Crystal & Symmetry & System & experiment & Functional & Remark & Result \\
\hline
demicheleite-(I) (BiSI) & - & - & volume = 29.62 Å³/atom (diffraction) & LDA & - & volume per atom 29 Å³ per atom \\
C4H4Cl2HgN2O & P21/c, #14 & - & - & SCAN+rVV10 & - & calculated smallest direct gap 3.452 eV \\
MgScAg2 & P4/mmm & - & - & r²SCAN & - & density ρ 6.199 g/cm³; average distance from each atom to its closest neighbor 2.909 Å; lattice parameter a 3.359 Å; unit-cell parameter c 6.767 Å; mean Sc-site bond distance (CN = 14) 3.117 Å \\
C14H12N2S4 & P-1, #2 & at 2 GPa & - & LDA & doubtful & me* 2.05 m0 \\
Cd2WMoN4 & P-6m2, #187 & - & - & PBEsol & - & formation energy -0.2 eV per atom \\
CS2 & Cmce, #64 & at 4 GPa & - & LDA & doubtful & me* 0.42 m0 \\
Nb4TiC3 & P63/mmc, #194 & - & - & WC & - & calculated band gap 0.0 eV \\
LiFeSn2O6 & R3, #146 & spins up-up-down & - & HSE06 & - & maximum local spin moment 4.193 μB; ΔE vs. the FM-start solution 0.514 meV per Fe atom \\
BeZrIrAl & P-42m, #111 & - & - & r2SCAN-L & doubtful: it includes the strain energy of another functional's geometry & total-energy difference E − E(ordered F-43m) 108.5 meV per atom \\
SnSi3CGe3 & P3m1, #156 & - & - & r²SCAN & - & lattice parameter a 3.812 Å; unit-cell parameter c 12.65 Å; density ρ 4.516 g/cm³; average distance from each atom to its closest neighbor 2.242 Å \\
Ta3V2CN4 & P3m1, #156 & - & - & PBEsol & - & DOS within ~0.2 eV of EF 0.357 states/eV per atom; isotropic shear modulus μ (Hill approximation) 228.2 GPa; Young's modulus E in the Hill approximation 559.3 GPa; C11 614.4 GPa; C12 208.2 GPa; C13 142.6 GPa \\
CoAg4Cu3 & Pm, #6 & - & - & PBEsol & - & calculated band gap 0.0 eV \\
Cd2SSe & P3m1 & +3.38% shear strain between [11-20] and [1-100] & - & r²SCAN & - & me* 0.12 m0 \\
Hf2S2SeTe & Pm, #6 & Pm order with 40% unlike pairs & - & HSE06 & doubtful: it includes the strain energy of another functional's geometry & energy relative to the Pm ordering with 60% unlike pairs -9.141 meV per atom \\
Ag2Zn2AlGaSe6 & P1 & - & - & PET-OMAD-S+D3(BJ) (machine-learned potential) & without LO-TO splitting & maximum zone-center phonon frequency (no LO-TO splitting) 386 cm^-1 \\
V2Mn3CoSn2 & R3m, #160 & - & - & PBEsol & doubtful: the average over energy may be far from the value at the Fermi level itself, and can even change the other way & DOS within ~0.2 eV of EF 0.448 states/eV per atom \\
Mn2FeNi9 & P-3m1 & - & - & PBEsol & - & formation energy -0.1 eV per atom \\
Sr3Zr2Se7 & I4/mmm, #139 & - & - & PET-OMat-S (machine-learned potential) & without LO-TO splitting & maximum zone-center phonon frequency (no LO-TO splitting) 243 cm^-1 \\
SrAlGeH & P3m1, #156 & +1% biaxial strain in the (10-10) plane & - & MS2 & - & calculated smallest direct gap 1.361 eV \\
BaZrPd2Sb2 & P-3m1, #164 & - & - & vdW-DF-cx & - & DOS within ~0.2 eV of EF 0.477 states/eV per atom \\
Ta4Nb3W & P4/mmm, #123 & - & - & LDA & - & DOS within ~0.2 eV of EF 1.254 states/eV per atom \\
NaAlSe2 & P-3m1, #164 & - & - & PBEsol & - & formation energy -1.0 eV per atom \\
SrSi2-type BaSi2 & - & - & BaSi2 (Pnma): smallest direct gap = 1.39 eV (film, 500 nm, 295 K, direct absorption edge from photocurrent spectrum) & GW (G₀W₀@r2SCAN) & doubtful & calculated smallest direct gap 0.355 eV \\
Fe7TlN2 & P4/mmm, #123 & - & - & WC & - & DOS within ~0.2 eV of EF 0.948 states/eV per atom; spin polarization around the Fermi energy -44.39 %; maximum local spin moment 2.553 μB \\